Calculations on cubic Laves phase Co2Hf with DFT (PBEsol) yield a formation energy per atom of -0.41 eV per atom. In experiments on it, the formation enthalpy is -118 kJ/mol (by direct synthesis calorimetry). Calculations on thulium orthoferrite (TmFeO3) [Pnma] with B3LYP yield a formation energy per atom of -2.88 eV per atom. With revTPSS, we obtain for dimolybdenum nitride (Mo2N) [I4_1/amd] a formation energy per atom of -0.32 eV per atom. Experimentally, Mo2N (I41/amd) has a formation enthalpy of -81.89 kJ/mol (powder, 298 K, combustion calorimetry). With DFT (PBEsol), we obtain for beta-silver(I) molybdate a formation energy per atom of -1.15 eV per atom. When Ag2MoO4 (Fd-3m) is measured, the formation enthalpy is -1.241 eV/atom (powder, 298.15 K, solution calorimetry). With optB88-vdW, we obtain for galena (lead(II) sulfide) a formation energy per atom of -0.64 eV per atom. When it is measured, the formation enthalpy is -100.4 kJ/mol (298 K). Calculations on Cr2GaC [P63/mmc] with revPBE+D3 yield a formation energy per atom of -0.18 eV per atom. Calculations on PbCuAsS3 [Pmn21] with DFT (PBEsol) yield a formation energy per atom of -0.32 eV per atom. With LAK, we obtain for Nb3CuO8 [P2_1/c] a formation energy per atom of -2.67 eV per atom. With HSE06+D3, we obtain for Al4BaSe7 [Pc] a formation energy per atom of -1.26 eV per atom. Calculations on AlHfAu2 [Fm-3m] with OFR2 yield a formation energy per atom of -0.51 eV per atom. Calculations on cubic Laves phase Ir2Lu with BEEF-vdW yield a formation energy per atom of -0.78 eV per atom. Calculations on MnNa2Ge2Se6 [I4/mcm] with HSEsol yield a formation energy per atom of -0.76 eV per atom. Calculations on rhombohedral Sb2Te3 [R-3m] with DFT (r2SCAN) yield a formation energy per atom of -0.13 eV per atom. Experimentally, it has a formation enthalpy of -56.49 kJ/mol (273 K, metal solution calorimetry). With DFT (PBEsol), we obtain for VCo3 [P63/mmc] a formation energy per atom of -0.23 eV per atom. With HSEsol, we obtain for delta-tantalum mononitride [Fm-3m] a formation energy per atom of -1.05 eV per atom. Experimentally, TaN (phase not stated) has a formation enthalpy of -58.2 kcal/mol, or -1.26 eV/atom (298 K). Calculations on ferrous bromide (FeBr2) [P-3m1] with DFT (PBEsol) yield a formation energy per atom of -0.38 eV per atom. Experimentally, it has a formation enthalpy of -245.7 kJ/mol (298.15 K, critical evaluation of calorimetric measurements). Calculations on Pd3Li2B [P4_332] with DFT (PBEsol) yield a formation energy per atom of -0.46 eV per atom. Calculations on alpha-bismuth tantalate with SCAN yield a formation energy per atom of -2.34 eV per atom. Calculations on beryllium carbide (Be2C) [Fm-3m] with DFT (LDA) yield a formation energy per atom of -0.30 eV per atom. In the lab, it shows a formation enthalpy of -0.4049 eV/atom (298 K). Calculations on c-boron arsenide with revTPSS yield a formation energy per atom of -0.03 eV per atom. Calculations on columbite-type calcium metaniobate with vdW-DF2 yield a formation energy per atom of -3.25 eV per atom. Measurements on CaNb2O6 (Pbcn) find a formation enthalpy of -2675.2 kJ/mol (298 K). With revPBE+D3, we obtain for SnTiNi2 [Fm-3m] a formation energy per atom of -0.51 eV per atom. In experiments on it, the formation enthalpy is -187 kJ/mol, or -0.485 eV/atom (298 K, direct reaction calorimetry). With r2SCAN, corrected for spin-orbit coupling, we obtain for KInTe2O6 [Pnma] a formation energy per atom of -1.48 eV per atom. Calculations on L21 AlNbNi2 with LAK yield a formation energy per atom of -0.39 eV per atom. Calculations on rutile-type osmium dioxide with MS2 yield a formation energy per atom of -0.84 eV per atom. Experiment gives it a formation enthalpy of -70.4 kcal/mol, or -1.02 eV/atom (298 K). Calculations on SrGeO3 [Pm-3m] with RPBE yield a formation energy per atom of -1.95 eV per atom. Calculations on cotunnite-type SrH2 [Pnma] with vdW-DF-cx yield a formation energy per atom of -0.62 eV per atom. As measured, it has a formation enthalpy of -43.1 kcal/mol (298.15 K). Calculations on Heusler SnTiCo2 with vdW-DF-cx yield a formation energy per atom of -0.40 eV per atom. Measurements on it find a formation enthalpy of -154 kJ/mol (powder, 298 K, high-temperature direct synthesis calorimetry). Calculations on Nb2Tl4S11 [P-1] with DFT (LDA) yield a formation energy per atom of -0.56 eV per atom. Calculations on YCu [Pm-3m] with r2SCANh yield a formation energy per atom of -0.21 eV per atom. As measured, it has a formation enthalpy of -39 kJ/mol. Calculations on ZrGeTe4 [Cmc2_1] with r2SCAN+rVV10 yield a formation energy per atom of -0.60 eV per atom. Calculations on aluminium oxychloride (AlOCl) [Pmmn] with hybrid DFT (HSE06) yield a formation energy per atom of -2.48 eV per atom. Measurements on it find a formation enthalpy of -794.8 kJ/mol (powder, 298 K, solution calorimetry).